Relaxed structures from a DFT study of Be on Zr's site in HfZrO4 (Cmmm)

They can include metastable forms and reference structures, such as a clean host or a free molecule. Learned potentials proposed many of the starting structures, and made any amorphous part.

A periodic cell (BeHf24O96Zr23, charge -2), relaxed in r2SCAN:
144
Lattice="-13.71 0 0 -6.855 -6.8707 9.7154 -6.855 6.8707 9.7154" pbc="T T T"
Hf -13.677 0.006 0.009
Zr -3.416 0.012 1.619
Be -9.425 0.682 1.619
O -8.907 0.166 3.051
O -15.811 0.007 3.239
Hf -13.677 0.006 3.228
Hf -6.849 0.013 3.234
O -4.768 0.017 3.247
O -11.732 0.035 3.416
Zr -10.263 0.002 4.672
O -10.224 -2.104 4.837
O -6.895 -1.312 4.834
Zr -13.713 -3.423 4.855
Zr -6.855 -3.435 4.856
O -17.126 -2.109 4.859
O -13.769 -1.33 4.867
Zr -17.114 0.01 4.859
O -13.778 1.342 4.874
O -6.841 1.335 4.858
O -17.126 2.127 4.867
O -10.245 2.125 4.86
Zr -13.701 3.431 4.859
Hf -10.271 -3.425 6.447
O -11.617 0.01 6.431
Hf -17.127 -3.43 6.489
O -15.047 -3.437 6.485
O -12.354 -3.413 6.465
O -8.189 -3.417 6.476
O -5.501 -3.427 6.477
O -15.786 -0.004 6.492
Hf -13.682 0.003 6.459
O -8.923 0.012 6.464
Hf -6.872 0.005 6.477
O -4.777 -0.012 6.473
Hf -17.125 3.446 6.507
O -12.356 3.444 6.477
Hf -10.271 3.441 6.465
O -8.192 3.434 6.469
O -15.044 3.454 6.478
O -5.498 3.458 6.49
Zr -10.281 0.006 8.027
O -13.695 -5.536 8.096
O -6.923 -5.529 8.079
O -17.101 -4.746 8.094
O -10.271 -4.744 8.087
Zr -13.693 -3.423 8.092
Zr -6.846 -3.44 8.095
O -17.129 -2.115 8.105
O -10.274 -2.105 8.088
O -13.691 -1.314 8.093
O -6.851 -1.321 8.097
Zr -17.139 0.017 8.093
O -13.701 1.331 8.09
O -6.854 1.326 8.093
O -17.133 2.107 8.079
O -10.276 2.123 8.092
Zr -13.71 3.436 8.099
Zr -6.857 3.448 8.1
O -17.08 4.766 8.117
O -10.271 4.762 8.096
O -6.913 5.54 8.086
O -13.751 5.559 8.12
Hf -13.704 -6.857 9.72
O -11.623 -6.853 9.707
O -8.956 -6.864 9.715
O -19.202 -3.459 9.719
Hf -17.115 -3.46 9.72
O -15.027 -3.406 9.712
O -12.345 -3.417 9.71
Hf -10.266 -3.421 9.704
O -8.188 -3.413 9.718
O -18.488 -0.008 9.717
O -15.782 -0.011 9.716
Hf -13.695 0.013 9.708
O -11.622 0.01 9.704
O -8.937 0.007 9.706
Hf -6.864 0.004 9.715
O -19.222 3.432 9.702
O -15.036 3.413 9.715
O -12.356 3.442 9.711
Hf -10.275 3.441 9.711
O -8.197 3.429 9.725
Hf -17.13 3.483 9.77
O -15.762 -6.704 9.903
O -20.602 -5.537 11.334
O -13.655 -5.516 11.335
O -16.98 -4.775 11.335
O -10.273 -4.739 11.335
Zr -20.548 -3.44 11.335
Zr -13.683 -3.41 11.335
O -17.15 -2.133 11.335
O -10.277 -2.104 11.335
O -20.562 -1.322 11.335
O -13.687 -1.307 11.334
Zr -17.136 -0.009 11.335
Zr -10.28 0.007 11.334
O -20.561 1.328 11.335
O -13.694 1.331 11.334
O -17.137 2.068 11.335
O -10.284 2.121 11.335
Zr -20.539 3.449 11.335
Zr -13.708 3.447 11.335
O -17.124 4.658 11.335
O -10.284 4.762 11.335
O -20.583 5.547 11.334
O -13.666 5.554 11.335
Hf -17.115 -3.46 12.95
O -21.907 3.429 12.944
Hf -17.131 3.484 12.9
O -19.202 -3.46 12.95
O -21.898 -3.413 12.951
O -15.027 -3.405 12.957
O -12.345 -3.418 12.959
Hf -10.266 -3.421 12.965
O -22.647 0.007 12.963
Hf -20.573 0.005 12.955
O -18.488 -0.008 12.952
O -15.781 -0.01 12.953
Hf -13.695 0.013 12.961
O -11.622 0.01 12.965
O -19.222 3.432 12.968
O -15.036 3.413 12.954
O -12.356 3.442 12.959
Hf -10.275 3.441 12.959
Zr -13.693 -3.423 14.578
O -23.985 -2.105 14.582
O -17.129 -2.115 14.565
O -20.56 -1.321 14.573
O -13.691 -1.315 14.576
Zr -23.99 0.006 14.642
Zr -17.139 0.018 14.576
O -20.564 1.326 14.577
O -13.702 1.331 14.579
O -23.986 2.122 14.578
O -17.134 2.107 14.59
O -22.633 0.011 16.206
Hf -20.582 0.005 16.193
O -18.487 -0.012 16.196
O -15.786 -0.004 16.178
Hf -13.682 0.002 16.21
O -11.617 0.011 16.238
Zr -17.114 0.01 17.809
Zr -23.974 0.002 17.997
O -25.442 0.035 19.254

A periodic cell (BeHf24O96Zr23), relaxed in r2SCAN:
144
Lattice="-13.71 0 0 -6.855 -6.8707 9.7154 -6.855 6.8707 9.7154" pbc="T T T"
Hf -6.829 -0.007 0.01
O -4.811 0.001 0.006
Hf -0.274 -0.003 0.007
O -10.288 0.015 0.44
Zr -3.521 -0.009 1.691
Be -10.265 -0.571 2.061
O -11.564 -0.156 3.114
O -9.005 -0.159 3.12
O -15.779 -0.011 3.195
Hf -13.602 -0.029 3.199
Hf -6.974 -0.028 3.215
O -4.813 -0.006 3.265
O -13.705 -1.331 4.829
O -6.879 -1.337 4.848
Zr -17.108 0 4.849
Zr -10.283 0.004 4.753
O -13.656 1.306 4.803
O -6.931 1.312 4.823
O -10.275 2.105 4.839
Zr -13.722 3.428 4.848
Zr -6.868 3.428 4.85
O -10.275 -2.137 4.87
O -3.423 -2.114 4.852
O -17.132 2.116 4.857
Hf -13.693 -0.003 6.45
O -11.623 -0.014 6.428
O -8.939 -0.015 6.434
Hf -6.861 -0.002 6.448
O -4.774 0.019 6.449
O -8.194 -3.481 6.494
Hf -17.139 -3.414 6.492
O -15.06 -3.45 6.481
O -12.367 -3.448 6.464
Hf -10.282 -3.438 6.477
O -5.51 -3.442 6.468
O -15.778 0.018 6.46
Hf -17.143 3.426 6.492
O -15.062 3.435 6.479
O -12.368 3.428 6.461
Hf -10.283 3.43 6.455
O -5.513 3.42 6.463
O -8.196 3.462 6.493
Zr -10.28 -0.007 8.034
O -13.712 -5.559 8.095
O -17.195 -4.767 8.101
O -10.311 -4.776 8.105
Zr -13.703 -3.435 8.092
Zr -6.836 -3.426 8.096
O -17.133 -2.089 8.065
O -10.28 -2.122 8.098
O -13.698 -1.324 8.069
O -6.86 -1.327 8.075
Zr -17.139 0.006 8.083
O -13.698 1.317 8.073
O -6.859 1.32 8.08
O -17.13 2.135 8.11
O -10.28 2.106 8.083
Zr -13.704 3.426 8.09
Zr -6.834 3.418 8.095
O -17.218 4.783 8.1
O -10.312 4.759 8.094
O -13.702 5.547 8.09
O -6.742 -5.58 8.153
O -6.755 5.569 8.151
O -15.78 6.782 9.6
O -8.198 -3.476 9.708
O -19.223 -3.389 9.707
O -15.047 -3.421 9.694
O -12.366 -3.442 9.718
Hf -10.286 -3.445 9.716
O -18.49 0.014 9.695
O -15.785 0.014 9.697
Hf -13.709 -0.008 9.695
O -11.627 -0.006 9.683
O -8.934 -0.006 9.682
Hf -6.856 -0.008 9.698
O -19.214 3.415 9.722
O -15.054 3.447 9.706
O -12.365 3.416 9.71
Hf -10.285 3.423 9.703
O -8.199 3.448 9.702
Hf -17.133 -3.454 9.77
Hf -17.132 3.49 9.754
O -20.51 -5.571 11.279
O -13.734 -5.559 11.328
O -10.301 -4.77 11.335
Zr -20.544 -3.434 11.329
Zr -13.729 -3.44 11.33
O -10.278 -2.118 11.328
O -17.136 -2.042 11.329
O -20.569 -1.328 11.322
O -13.706 -1.326 11.323
Zr -17.141 0.019 11.308
Zr -10.28 -0.006 11.279
O -20.572 1.312 11.321
O -13.7 1.311 11.322
O -17.137 2.12 11.325
O -10.277 2.107 11.326
Zr -20.557 3.411 11.33
Zr -13.713 3.419 11.332
O -10.302 4.755 11.322
O -20.538 5.544 11.262
O -13.686 5.532 11.318
O -17.14 -4.599 11.351
O -17.131 4.72 11.423
O -21.913 -3.458 12.934
Hf -17.141 -3.443 12.906
O -22.645 -0.005 12.92
Hf -20.556 -0.009 12.947
O -15.782 0.016 12.941
Hf -13.708 -0.008 12.941
O -11.624 -0.005 12.932
O -21.913 3.446 12.936
O -19.234 -3.4 12.963
O -15.048 -3.396 12.958
O -12.369 -3.437 12.952
Hf -10.287 -3.437 12.955
O -18.48 0.015 12.96
O -19.231 3.398 12.96
Hf -17.139 3.4 12.977
O -15.048 3.392 12.956
O -12.365 3.42 12.954
Hf -10.285 3.431 12.952
Zr -17.105 -0.021 14.55
Zr -10.274 0.001 14.509
O -23.982 -2.109 14.57
O -17.128 -2.094 14.607
O -20.599 -1.325 14.569
O -13.717 -1.321 14.58
O -20.605 1.312 14.567
O -13.711 1.306 14.581
O -23.981 2.108 14.567
O -17.127 2.085 14.61
Zr -20.578 3.427 14.571
Zr -13.717 3.426 14.572
O -11.637 -0.005 16.135
O -22.673 -0.001 16.222
Hf -20.584 -0.004 16.187
O -18.512 0 16.154
O -15.791 -0.002 16.244
Hf -13.716 -0.005 16.186
Zr -24.039 0.019 17.717
Zr -17.251 -0.007 17.764
O -15.893 -0.002 19.42

A periodic cell (BeHf24O96Zr23, charge +2), relaxed in r2SCAN with forces of up to 0.12 eV/Å left:
144
Lattice="-13.71 0 0 -6.855 -6.8707 9.7154 -6.855 6.8707 9.7154" pbc="T T T"
Hf -6.903 -0.001 0.008
O -2.175 -0.005 0.012
Be -9.553 -0.59 1.627
Zr -3.6 0.009 1.632
O -11.01 0.63 1.771
O -8.928 -0.162 3.094
O -11.588 0.369 3.067
O -15.817 0.011 3.185
Hf -13.807 0.049 3.199
Hf -6.874 -0.013 3.235
O -4.788 -0.011 3.285
Zr -13.682 -3.42 4.843
O -10.299 -2.076 4.831
O -13.623 -1.289 4.779
Zr -10.114 0.019 4.795
O -13.707 1.331 4.827
O -6.901 1.317 4.84
O -17.124 -2.121 4.864
O -6.841 -1.328 4.866
Zr -17.099 -0.001 4.878
O -17.12 2.113 4.859
O -10.214 2.124 4.862
Hf -17.133 -3.456 6.447
Hf -13.638 0.004 6.447
O -11.57 0.017 6.386
O -8.901 0.006 6.438
O -15.05 -3.422 6.455
O -12.358 -3.447 6.479
Hf -10.275 -3.416 6.465
O -8.19 -3.443 6.472
O -5.493 -3.45 6.486
O -15.748 -0.017 6.464
Hf -6.806 0.002 6.472
O -4.736 0.011 6.477
Hf -17.132 3.435 6.468
O -12.348 3.44 6.461
Hf -10.265 3.435 6.508
O -5.497 3.43 6.467
O -15.053 3.451 6.481
O -8.181 3.473 6.497
O -13.804 -5.562 8.092
O -17.135 -4.815 8.132
O -10.278 -4.751 8.08
Zr -13.72 -3.428 8.091
Zr -6.858 -3.419 8.093
O -17.123 -2.135 8.096
O -10.273 -2.101 8.079
O -13.68 -1.322 8.071
O -6.836 -1.315 8.085
Zr -17.084 0.029 8.093
Zr -10.285 0.003 8.053
O -13.668 1.315 8.07
O -6.827 1.334 8.087
O -17.106 2.124 8.095
O -10.258 2.116 8.099
Zr -13.688 3.43 8.089
Zr -6.819 3.439 8.1
O -17.15 4.797 8.115
O -10.281 4.773 8.098
O -13.742 5.562 8.076
O -6.781 -5.558 8.155
O -6.765 5.576 8.16
Hf -7.115 -6.856 9.723
O -15.071 -3.471 9.729
O -19.213 -3.421 9.711
Hf -17.148 -3.401 9.658
O -12.369 -3.438 9.695
Hf -10.287 -3.425 9.704
O -8.202 -3.43 9.708
Hf -20.545 0.015 9.701
O -18.452 -0.016 9.701
O -15.766 -0.013 9.717
Hf -13.679 -0.004 9.703
O -11.598 0.001 9.691
O -8.914 0.005 9.674
O -19.182 3.437 9.72
O -15.025 3.424 9.706
O -12.341 3.434 9.702
Hf -10.264 3.443 9.722
Hf -17.102 3.455 9.728
O -8.177 3.476 9.713
O -15.863 6.756 9.866
O -13.678 -5.559 11.336
O -20.601 -5.527 11.278
O -10.311 -4.762 11.321
Zr -20.559 -3.399 11.331
Zr -13.702 -3.437 11.333
O -17.112 -2.18 11.331
O -10.272 -2.111 11.325
O -20.554 -1.302 11.323
O -13.68 -1.327 11.323
Zr -17.134 -0.001 11.321
Zr -10.232 0 11.291
O -20.542 1.338 11.323
O -13.678 1.311 11.326
O -17.122 2.117 11.331
O -10.251 2.116 11.327
Zr -20.53 3.445 11.327
Zr -13.676 3.417 11.33
O -17.034 4.807 11.324
O -10.296 4.774 11.332
O -13.673 5.536 11.322
O -20.483 5.596 11.298
O -17.307 -4.87 11.431
O -21.911 -3.437 12.941
O -15.063 -3.43 12.942
Hf -10.284 -3.435 12.942
Hf -20.538 0.018 12.946
O -15.758 -0.014 12.931
Hf -13.677 -0.008 12.944
O -11.603 -0.002 12.916
O -19.188 3.444 12.937
Hf -10.261 3.438 12.94
O -21.887 3.471 12.94
Hf -17.106 3.472 12.931
O -19.222 -3.399 12.965
Hf -17.147 -3.363 13.039
O -12.364 -3.437 12.96
O -22.629 0.003 12.952
O -18.443 -0.011 12.959
O -15.026 3.423 12.954
O -12.339 3.429 12.954
Zr -10.311 -0.01 14.514
Zr -20.575 -3.418 14.571
Zr -13.714 -3.431 14.57
O -17.119 -2.089 14.601
O -10.278 -2.11 14.566
O -20.549 -1.308 14.563
O -13.659 -1.314 14.591
Zr -17.043 0.05 14.554
O -20.536 1.341 14.558
O -13.654 1.307 14.586
O -23.978 2.104 14.562
O -17.1 2.134 14.559
Zr -13.688 3.429 14.568
O -22.586 -0.005 16.127
Hf -20.486 0.007 16.163
O -18.451 0.025 16.153
O -15.742 0.009 16.221
Hf -13.616 0.002 16.211
O -11.535 -0.001 16.264
Zr -23.704 -0.015 17.728
Zr -17.178 0.012 17.764
O -18.53 0.008 19.388

A periodic cell (BeHf24O96Zr23, charge +3, atomic moments summing to 0.9 μB), relaxed in r2SCAN with forces of up to 0.13 eV/Å left:
144
Lattice="-13.71 0 0 -6.855 -6.8707 9.7154 -6.855 6.8707 9.7154" pbc="T T T"
O -2.191 -0.001 0.029
Hf -0.28 0.009 0.019
O -9.001 -0.116 0.167
Be -9.233 -0.801 1.616
Zr -3.613 0.022 1.642
O -11.203 0.82 1.825
O -8.949 -0.139 3.08
O -11.611 0.454 3.094
O -15.848 0.01 3.202
Hf -13.876 0.03 3.223
Hf -6.874 0.011 3.259
O -4.809 -0.023 3.292
O -10.287 -2.054 4.837
O -13.633 -1.287 4.793
Zr -10.066 0.04 4.839
O -13.714 1.328 4.83
Zr -13.679 -3.422 4.856
Zr -6.831 -3.436 4.868
O -17.127 -2.115 4.878
O -6.859 -1.317 4.88
Zr -17.122 0.004 4.902
O -6.929 1.32 4.859
O -17.126 2.119 4.871
O -10.197 2.153 4.873
Zr -6.859 3.448 4.876
Hf -17.126 -3.469 6.436
O -11.559 0.033 6.387
O -15.047 -3.424 6.466
O -12.355 -3.431 6.491
Hf -10.27 -3.392 6.488
O -8.185 -3.437 6.496
O -5.487 -3.45 6.5
O -15.75 -0.001 6.469
Hf -13.632 0.013 6.46
O -8.9 0.016 6.475
Hf -6.802 0.001 6.498
O -4.742 0.023 6.494
O -12.343 3.435 6.471
O -5.495 3.434 6.476
Hf -17.127 3.453 6.474
O -15.046 3.452 6.487
O -8.179 3.481 6.518
Hf -10.262 3.429 6.55
O -13.802 -5.553 8.097
O -10.284 -4.74 8.094
Zr -13.713 -3.419 8.097
Zr -6.845 -3.424 8.107
O -17.116 -2.102 8.067
O -10.277 -2.09 8.099
O -13.681 -1.316 8.081
O -6.826 -1.318 8.105
Zr -10.304 0.01 8.09
Zr -17.075 0.064 8.105
O -13.66 1.319 8.082
O -6.824 1.338 8.104
O -17.106 2.135 8.098
O -10.264 2.122 8.129
Zr -13.682 3.437 8.103
Zr -6.814 3.443 8.116
O -17.147 4.804 8.131
O -10.285 4.782 8.117
O -13.737 5.567 8.086
O -6.781 -5.559 8.177
O -17.128 -4.792 8.157
O -6.765 5.582 8.174
Hf -17.135 -3.308 9.612
Hf -13.751 -6.848 9.714
O -15.076 -3.472 9.745
O -19.191 -3.448 9.746
O -12.37 -3.431 9.708
Hf -10.286 -3.417 9.72
O -8.197 -3.427 9.717
Hf -20.546 0.019 9.716
O -18.45 -0.019 9.71
O -15.769 -0.017 9.729
Hf -13.682 0 9.717
O -11.605 0.005 9.717
O -8.915 0.008 9.688
O -19.177 3.448 9.74
Hf -17.102 3.444 9.732
O -15.027 3.401 9.705
O -12.346 3.458 9.729
Hf -10.264 3.457 9.746
O -8.174 3.491 9.728
O -13.664 -5.552 11.347
O -20.613 -5.53 11.297
O -10.315 -4.756 11.336
Zr -20.577 -3.394 11.343
Zr -13.693 -3.429 11.345
O -17.117 -2.183 11.346
O -10.27 -2.107 11.341
O -20.552 -1.302 11.338
O -13.684 -1.323 11.338
Zr -17.139 0.011 11.337
Zr -10.224 0.007 11.314
O -20.54 1.341 11.338
O -13.691 1.314 11.341
O -17.129 2.111 11.346
O -10.25 2.125 11.343
Zr -20.533 3.445 11.342
Zr -13.69 3.406 11.343
O -16.955 4.774 11.336
O -10.296 4.787 11.348
O -13.835 5.545 11.333
O -20.474 5.604 11.317
O -17.322 -4.93 11.512
O -15.073 -3.431 12.948
O -15.762 -0.019 12.95
O -11.606 0 12.93
O -19.183 3.457 12.95
Hf -10.263 3.451 12.947
O -21.907 -3.435 12.959
O -19.197 -3.433 12.96
O -12.367 -3.433 12.977
Hf -10.284 -3.428 12.957
O -22.63 0.006 12.972
Hf -20.544 0.021 12.958
O -18.442 -0.014 12.98
Hf -13.681 -0.004 12.959
O -15.027 3.403 12.98
O -21.886 3.483 12.954
Hf -17.106 3.467 12.953
O -12.345 3.456 12.958
Hf -17.134 -3.263 13.112
Zr -10.325 -0.007 14.535
Zr -20.568 -3.421 14.588
O -23.989 -2.103 14.578
O -20.541 -1.312 14.571
O -13.667 -1.31 14.607
Zr -17.049 0.089 14.573
O -20.535 1.343 14.569
O -13.652 1.312 14.601
O -23.983 2.107 14.562
O -17.101 2.153 14.584
O -17.118 -2.052 14.664
O -22.589 0.005 16.145
Hf -20.493 0.005 16.169
O -18.455 0.041 16.167
O -15.743 0.027 16.243
Hf -13.627 0.011 16.226
O -11.537 0.011 16.284
Zr -23.71 -0.004 17.744
Zr -17.185 0.021 17.774
O -18.541 -0.005 19.407

A periodic cell (BeHf12O48Zr11, charge -2), relaxed in r2SCAN with forces of up to 0.21 eV/Å left:
72
Lattice="6.855 -6.8707 0 -6.855 -6.8707 0 0 0 -9.7154" pbc="T T T"
Hf -3.432 -10.284 -9.682
Hf -3.43 -3.569 -9.683
O -0.032 -12.421 -8.113
Zr -0.016 -10.312 -8.106
O -3.427 -9.102 -8.11
O 3.425 -9.052 -8.113
O -0.017 -8.21 -8.105
Zr 3.422 -6.911 -8.113
O 0.029 -5.552 -8.111
O 3.421 -4.823 -8.106
Zr 0.009 -3.442 -8.105
O 0.004 -1.34 -8.104
O -3.432 -4.831 -8.017
Be -3.431 -6.297 -7.402
Hf -3.43 -10.278 -6.536
O -1.342 -10.34 -6.481
O 1.337 -10.312 -6.483
Hf 3.424 -10.304 -6.451
Hf -6.77 -6.869 -6.513
Hf -0.094 -6.869 -6.514
O 2.056 -6.913 -6.49
O 4.791 -6.91 -6.491
O -4.716 -6.742 -6.516
O -2.146 -6.741 -6.516
O 1.337 -3.464 -6.48
O -1.344 -3.443 -6.484
O -0.016 -12.429 -4.872
Zr -0.009 -10.322 -4.868
O -3.429 -9.006 -4.867
O -0.052 -8.209 -4.899
Zr 3.423 -6.87 -4.892
O 0.012 -5.56 -4.873
O 3.422 -4.79 -4.858
Zr -0.001 -3.452 -4.87
O 0.041 -1.339 -4.899
O 3.426 -9.001 -4.847
Zr -3.428 -6.912 -4.799
O -3.433 -4.76 -4.841
O -1.348 -10.316 -3.251
O 1.341 -10.318 -3.254
O -4.797 -6.891 -3.255
O -2.065 -6.886 -3.256
Hf -0.008 -6.897 -3.258
O 2.078 -6.927 -3.264
O 4.769 -6.923 -3.264
O -1.348 -3.452 -3.255
O 1.341 -3.441 -3.253
Hf 0.002 -0.027 -3.259
Hf -3.431 -3.454 -3.218
Hf 3.424 -3.489 -3.238
O -0.059 -12.428 -1.666
O 0.058 -5.556 -1.666
O -0.052 -1.356 -1.65
Zr -0.001 -10.327 -1.629
O -3.428 -9.032 -1.64
O 3.425 -9.043 -1.576
O 0.039 -8.227 -1.648
Zr 3.424 -6.913 -1.623
O -3.438 -4.783 -1.64
O 3.421 -4.808 -1.648
Zr -0.006 -3.455 -1.63
Zr -3.431 -6.921 -1.469
O -4.88 -6.868 -0.137
O -1.979 -6.844 -0.144
O 1.341 -10.362 0.001
O -1.34 -10.327 -0.02
Hf -6.826 -6.879 -0.021
Hf -0.035 -6.88 -0.022
O 2.092 -6.911 -0.012
O 4.753 -6.909 -0.013
O -1.349 -3.494 0
O 1.332 -3.451 -0.021

A periodic cell (BeHf12O48Zr11, charge +2), relaxed in r2SCAN with forces of up to 0.53 eV/Å left:
72
Lattice="6.855 -6.8707 0 -6.855 -6.8707 0 0 0 -9.7154" pbc="T T T"
Hf -3.444 -10.245 -9.676
Hf 0.039 -6.85 -9.69
O -2.224 -6.694 -9.659
O -3.385 -6.262 -8.801
O -3.296 -4.891 -8.35
O 0.049 -12.449 -8.167
O 0.011 -1.322 -8.168
Zr -0.004 -10.315 -8.116
O 3.392 -9.049 -8.11
O -3.44 -8.942 -8.069
O -0.011 -8.199 -8.125
O -0.035 -5.56 -8.092
O 3.392 -4.763 -8.1
Zr -0.014 -3.445 -8.116
Zr 3.312 -6.856 -8.049
Be -3.396 -7.458 -7.511
O -4.727 -7.009 -6.607
O 1.357 -10.358 -6.51
O -1.352 -10.335 -6.495
O -2.157 -7.039 -6.517
Hf -6.787 -6.897 -6.526
Hf -0.114 -6.906 -6.479
O 2.05 -6.887 -6.451
O 4.771 -6.882 -6.536
O -1.371 -3.441 -6.504
O 1.326 -3.442 -6.49
Hf 3.41 -3.439 -6.466
Hf 3.423 -10.259 -6.431
Zr -3.518 -6.861 -4.983
O 0.064 -12.449 -4.891
Zr -0.015 -10.325 -4.877
O 3.424 -8.994 -4.897
O -0.008 -8.216 -4.859
Zr 3.482 -6.836 -4.892
O -0.067 -5.566 -4.878
O -3.452 -4.766 -4.891
Zr -0.011 -3.448 -4.873
O 0.005 -1.321 -4.87
O -3.463 -8.984 -4.85
O 3.423 -4.757 -4.842
O -1.364 -10.333 -3.251
Hf 3.408 -10.319 -3.265
Hf -6.845 -6.875 -3.252
O -2.088 -6.856 -3.338
Hf 0.023 -6.878 -3.27
O 2.069 -6.864 -3.285
O 1.333 -3.447 -3.252
Hf -3.447 -10.276 -3.241
O 1.328 -10.294 -3.242
O -4.753 -6.852 -3.232
O 4.778 -6.847 -3.229
O -1.367 -3.425 -3.245
Zr -3.293 -6.841 -1.825
O 3.406 -8.937 -1.709
Zr 3.356 -6.784 -1.686
O 0.034 -12.437 -1.582
Zr -0.029 -10.305 -1.629
O -3.457 -8.902 -1.58
O -0.168 -8.163 -1.596
O -0.055 -5.561 -1.626
O -3.469 -4.76 -1.629
O 3.406 -4.72 -1.606
Zr -0.003 -3.438 -1.633
O 0.079 -1.298 -1.588
Hf 3.412 -10.165 -0.12
O -1.367 -10.339 -0.003
O 1.342 -10.267 -0.032
O 2.036 -6.886 -0.028
O 4.659 -6.907 -0.011
Hf 6.578 -6.88 -0.011
O 1.335 -3.467 -0.009
O -1.362 -3.371 -0.038

A periodic cell (BeHf12O48Zr11, charge +3, net moment 1 μB), relaxed in HSE06 with forces of up to 0.20 eV/Å left:
72
Lattice="6.855 -6.8707 0 -6.855 -6.8707 0 0 0 -9.7154" pbc="T T T"
O 1.344 -10.324 -9.711
O -1.371 -3.444 -9.714
O -2.172 -7.02 -9.606
O -0.067 -12.435 -8.161
Zr -0.028 -10.325 -8.119
O -3.259 -8.989 -8.129
O 3.392 -9.034 -8.112
O -0.153 -8.216 -8.137
Be -2.383 -7.699 -8.146
Zr 3.221 -6.85 -8.109
O 0.041 -5.558 -8.122
O 3.364 -4.787 -8.123
Zr 0.008 -3.45 -8.119
O 0.074 -1.305 -8.148
O -4.357 -6.077 -7.908
O -3.653 -4.991 -7.935
O -2.112 -7.04 -6.672
O -4.763 -6.443 -6.671
O -1.339 -10.368 -6.486
Hf -3.436 -10.293 -6.514
O 1.337 -10.307 -6.506
Hf -0.024 -6.872 -6.494
O 4.704 -6.912 -6.546
Hf 6.694 -6.877 -6.519
O -1.369 -3.411 -6.525
O 1.326 -3.437 -6.498
Hf 3.411 -10.128 -6.363
O 2.068 -6.934 -6.448
Zr -3.266 -6.859 -4.973
O 0.006 -12.446 -4.894
Zr -0.019 -10.325 -4.875
O -3.468 -8.926 -4.917
O -0.018 -8.214 -4.877
O -0.08 -5.555 -4.901
O -3.362 -4.759 -4.903
O 3.435 -4.742 -4.872
Zr -0.02 -3.439 -4.881
O 0.068 -1.315 -4.92
O 3.416 -8.952 -4.784
Zr 3.502 -6.8 -4.848
O 1.338 -10.362 -3.262
Hf -3.445 -10.262 -3.271
Hf -6.719 -6.878 -3.259
O -4.636 -6.851 -3.281
O -2.041 -6.879 -3.333
Hf 0.085 -6.898 -3.281
O 2.116 -6.829 -3.286
O 1.316 -3.456 -3.265
O -1.349 -10.309 -3.248
O 4.797 -6.859 -3.232
Hf -3.436 -3.526 -3.245
O -1.347 -3.42 -3.248
O 3.405 -8.978 -1.668
O -0.031 -8.206 -1.663
Zr -3.176 -6.886 -1.732
Zr 3.399 -6.808 -1.686
O -0.111 -5.562 -1.653
O 3.417 -4.747 -1.66
O 0.091 -12.459 -1.586
Zr -0.001 -10.323 -1.642
O -3.484 -8.924 -1.621
O -3.442 -4.819 -1.562
Zr -0.004 -3.441 -1.642
O 0.066 -1.323 -1.6
O -1.338 -10.364 -0.05
Hf 3.41 -10.171 -0.112
O 2.034 -6.916 -0.059
Hf -0.061 -6.859 -0.042
O 4.647 -6.921 -0.003
Hf 6.571 -6.893 -0.02
O 1.329 -3.447 -0.025
Hf 3.421 -3.43 -0.021

A periodic cell (BeHf12O48Zr11, charge +2), relaxed in HSE06 with forces of up to 0.15 eV/Å left:
72
Lattice="6.855 -6.8707 0 -6.855 -6.8707 0 0 0 -9.7154" pbc="T T T"
O -1.368 -3.446 -9.713
O -2.192 -6.998 -9.612
O -0.053 -12.414 -8.169
O 0.068 -1.3 -8.151
Zr -0.003 -10.301 -8.114
O 3.394 -9.041 -8.111
O -3.354 -8.938 -8.125
O 0.009 -8.208 -8.132
Be -2.728 -7.465 -8.125
Zr 3.233 -6.865 -8.105
O 0.013 -5.551 -8.117
O 3.373 -4.773 -8.122
Zr 0.003 -3.445 -8.115
O -4.166 -6.224 -7.952
O -3.633 -4.903 -8.001
O -4.728 -6.482 -6.69
O -2.103 -7.043 -6.649
O 4.736 -6.887 -6.553
Hf -3.436 -10.279 -6.518
O -1.345 -10.333 -6.498
O 1.313 -10.288 -6.473
Hf -0.033 -6.884 -6.5
Hf 6.756 -6.842 -6.533
O -1.36 -3.411 -6.515
O 1.322 -3.436 -6.497
Hf 3.398 -10.233 -6.41
O 2.081 -6.903 -6.445
Zr -3.324 -6.868 -4.997
O 0.014 -12.432 -4.885
Zr -0.031 -10.308 -4.872
O -3.479 -8.942 -4.902
O -0.015 -8.203 -4.868
Zr 3.519 -6.832 -4.868
O -0.058 -5.545 -4.899
O -3.375 -4.777 -4.872
O 3.437 -4.755 -4.878
Zr -0.023 -3.431 -4.885
O 0.086 -1.302 -4.927
O 3.414 -8.977 -4.829
O -2.044 -6.882 -3.354
O 1.325 -10.332 -3.255
Hf -6.734 -6.877 -3.259
O -4.656 -6.866 -3.275
Hf 0.078 -6.874 -3.28
O 2.119 -6.85 -3.287
O 1.309 -3.463 -3.258
Hf 3.399 -3.426 -3.268
O -1.364 -10.309 -3.246
O 4.797 -6.885 -3.229
Hf -3.445 -3.475 -3.24
O -1.35 -3.399 -3.247
Zr -3.172 -6.893 -1.761
O -0.057 -8.194 -1.66
Zr 3.386 -6.841 -1.672
O 0.074 -12.447 -1.593
Zr -0.02 -10.309 -1.639
O 3.399 -9.005 -1.62
O -3.486 -8.933 -1.628
O -0.111 -5.557 -1.644
O -3.45 -4.837 -1.59
O 3.417 -4.759 -1.646
Zr -0.015 -3.44 -1.632
O 0.074 -1.314 -1.591
Hf 3.395 -10.277 -0.057
O 2.035 -6.886 -0.056
Hf -3.436 -10.281 -0.01
O -1.346 -10.325 -0.029
O 1.322 -10.312 -0.026
Hf -0.083 -6.872 -0.018
O 4.659 -6.907 -0.001
Hf 6.584 -6.875 -0.014
O 1.323 -3.446 -0.023
